DFT results

Ru3CaSr5H18 (Imm2, No. 44) by the RPA on a reaction (on r²SCAN's orbitals) => RPA H2 release energy 1.86 eV per molecule
Bi2Fe2O5 (Cmce) by r²SCAN+U+rVV10 => ΔEf -1.39 eV atom⁻¹
WNaN2 (P6_3/mmc, No. 194) by r2SCAN meta-GGA => ΔEf -0.51 eV atom⁻¹
PdMgY2O5 (Pna2_1, No. 33) by r2SCAN meta-GGA => ρ_calc 5.37 g/cm³, ΔE vs. competing phases 88 meV per atom, energy of cohesion 5.99 eV atom⁻¹
AlGaInMnO6 (P3m1, No. 156) by r2SCAN meta-GGA => ρ_calc 5.72 g/cm³, ΔE vs. competing phases 85 meV per atom, energy of cohesion 5.16 eV atom⁻¹
Rh2Si (Fm-3m, No. 225) by DFT (PBEsol) => B0 229 GPa
Zn2CoSi (P2_1, No. 4) by r2SCAN meta-GGA => magnetic moment per atom 0.00 μB/atom
LiAgSn2F10·2H2O (P1, No. 1) by r2SCAN meta-GGA => ΔEf -2.11 eV atom⁻¹
Ir2CoNiO6 (P2/m, No. 10) by r²SCAN+U => magnetic moment per atom 0.00 μB/atom
WSn2O7 (P1, No. 1) by r²SCAN+rVV10 => atomic volume 11.9 Å^3/atom
Cr2IrSe5 (P-1) by r²SCAN+rVV10 => magnetic moment per atom 0.00 μB/atom
Sr2RuH6 (Fm-3m) by r²SCANh => magnetic moment per atom 0.00 μB/atom
Hf8N7 (P-3m1) by r2SCAN meta-GGA => ρ_calc 13.64 g/cm³, ΔE vs. competing phases 73 meV per atom, energy of cohesion 7.37 eV atom⁻¹, D(EF) 0.36 per eV per atom
NbTi3P5 (P2_1/m, No. 11) by r²SCAN+rVV10 => ρ_calc 4.68 g/cm³, ΔE vs. competing phases 163 meV per atom, energy of cohesion 5.35 eV atom⁻¹, D(EF) 0.66 per eV per atom
Ta2Mn4O9 (P-3c1, No. 165) by r²SCAN+U => maximum on-site magnetic moment 4.22 μ_B, saturation magnetization 0.00 T, energy advantage of parallel spin alignment over the best alternative arrangement -40 meV per magnetic atom [measured: ordered moment 4.8 μB (trigonal corundum-derived, for Mn, 1 K, powder neutron diffraction)]
RuTi4Ge (P2_1/m, No. 11) by r2SCAN meta-GGA => maximum on-site magnetic moment 0.74 μ_B, saturation magnetization 0.00 T, absolute spin polarisation at the Fermi level 0.00 %, energy advantage of parallel spin alignment over the best alternative arrangement -12 meV per magnetic atom
Co2LaAs2 (I4/mmm, No. 139) by r2SCAN meta-GGA => calculated energy gap 0.00 eV
Mg3Fe2PdO10B2 (Pbam, No. 55) by r²SCAN+U => ρ_calc 4.43 g/cm³, ΔE vs. competing phases 71 meV per atom
CdAg2GeO4 (I-4, No. 82) by r2SCAN meta-GGA => atomic volume 15.0 Å^3/atom
Ge2Nb2O9 (C2/c), no spin by r²SCAN+rVV10 => calculated Eg^dir 2.89 eV
Hf3Al2N5 (P3m1, No. 156) by r2SCAN meta-GGA => atomic volume 13.1 Å^3/atom
Ti3InN5 (P-1, No. 2) by r2SCAN meta-GGA => ρ_calc 3.79 g/cm³, ΔE vs. competing phases 88 meV per atom, energy of cohesion 5.75 eV atom⁻¹, D(EF) 0.28 per eV per atom
Te2S3 (Cm, No. 8) by r²SCAN+rVV10 => ΔEf 0.08 eV atom⁻¹
Li4TeO5 (I4/m, No. 87) by r2SCAN meta-GGA => ΔEf -1.89 eV atom⁻¹